DFT results

AlHf4N3 (P63/mmc), (10-10) surface by r2SCAN => γ_surf 1.90 J/m^2
ordered Mg0.25Zn0.75S (Pmn21), (110) face by r2SCAN => γ_surf 0.49 J/m^2
CoGaMn (I4mm) by r2SCAN => minimum anti-site pair energy 0.55 eV
Hf4N3 (C2/m), (31-1) face by r2SCAN => workfunction 2.83 eV
Ga2OSc4 (I4/mmm) by r2SCAN => volume 18.5 Å³/atom
MgZr63 (Im-3m) by r2SCAN => density 6.48 g/cm^3, energy relative to competing phases 119 meV/atom, atomisation energy per atom 5.51 eV/atom, total density of states (TDOS) at E_F 1.49 per eV per atom
N2OTi6 (P42/mnm), (102) face by r2SCAN+rVV10 => γ_surf 2.86 J/m^2
Cu4Nb5Si4 (I4/m) by r2SCAN => bulk elastic modulus 194 GPa
CaGeO5Zr (P-1) by HSE06 => computed band-gap energy 5.71 eV
Ba2Pd5Ge4 (Cmce), interstitial H by r2SCAN => H binding energy (one added atom) -0.26 eV, effective volume of one added hydrogen atom 2.1 Å3, H-induced change in net cell magnetic moment (one atom added) 0.00 μB
KIn2Bi2 (P-6m2) by r2SCAN+rVV10 => volume 37.5 Å³/atom
Ag2AlBS4 (I-4), H_i by the study of a defect (r2SCAN, against HSE06's band edges) => energy of formation of the defect with the Fermi energy at the gap centre, in the growth limit that favours it 1.76 eV
Sr3InO (Pm-3m), (211) surface by r2SCAN => workfunction 2.53 eV
MoPd2 (Immm) by r2SCAN => density 11.55 g/cm^3, energy relative to competing phases -11 meV/atom, atomisation energy per atom 4.69 eV/atom, total density of states (TDOS) at E_F 0.67 per eV per atom
stillwellite-type BBaO5P by HSE06 => computed band-gap energy 7.53 eV
CuSn2Y3 (Pnma), (001) face by r2SCAN+rVV10 => workfunction 3.70 eV
FeRhSb4 (P-1), (001) face by r2SCAN => adsorption energy of the undissociated H2O molecule with the r²SCAN meta-GGA -0.46 eV
BeNi15Si24 (P3m1), (10-10) face, no spin by r2SCAN => γ_surf 1.58 J/m^2
CGaMo2 MAX phase by PBEsol => volume 13.0 Å³/atom
FeN2Sr2 (P-1) by r2SCAN => volume 18.5 Å³/atom
As2Ba2S5 (Pca21) by HSE06 => computed band-gap energy 2.01 eV [measured: band gap = 2.02 eV (powder, diffuse reflectance)]
AsGe4Te5 (Immm) by r2SCAN+rVV10 => density 6.45 g/cm^3, energy relative to competing phases 85 meV/atom, atomisation energy per atom 3.15 eV/atom, total density of states (TDOS) at E_F 0.32 per eV per atom
alpha-Bi2Te3 by r2SCAN+rVV10 => bulk elastic modulus 29 GPa [measured: bulk modulus = 28.1 GPa (powder, equation-of-state fit below 3.2 GPa)]
COTi4 (I41md) by r2SCAN => density 4.82 g/cm^3, energy relative to competing phases 5 meV/atom, atomisation energy per atom 6.25 eV/atom, total density of states (TDOS) at E_F 0.35 per eV per atom
O2PbY2 (I4/mmm) by r2SCAN => total magnetic moment per atom 0.00 Bohr magnetons per atom
RbTe2Y (P63/mmc), (10-10) face by r2SCAN => E_vac − E_VBM 4.35 eV
IOSc (C2/m) by HSE06 => computed band-gap energy 3.08 eV
CrFe11Si4 (P4mm) by r2SCAN => volume 11.2 Å³/atom
Ge3RuY3 (C2/m), (20-1) face by r2SCAN => γ_surf 1.00 J/m^2
orthorhombic GeNi, (011) face by RPBE (remark: on (011), next to Ni) => DFT-RPBE H2 dissociation barrier starting from the gas-phase molecule 0.57 eV, H2 dissociation TS energy (RPBE) 0.57 eV, final-state energy E_FS for H2 dissociation (adjacent fragments, RPBE) 0.16 eV
ordered Mg0.75Zn0.25Te (Pmm2) by r2SCAN+rVV10 => modulus of elasticity in shear 15 GPa, Young modulus 41 GPa
Al5C3N (P63mc) by r2SCAN+rVV10 => density 3.03 g/cm^3, energy relative to competing phases 55 meV/atom, atomisation energy per atom 5.68 eV/atom [measured: density = 3.039 g/cm³ (X-ray density, X-ray diffraction)]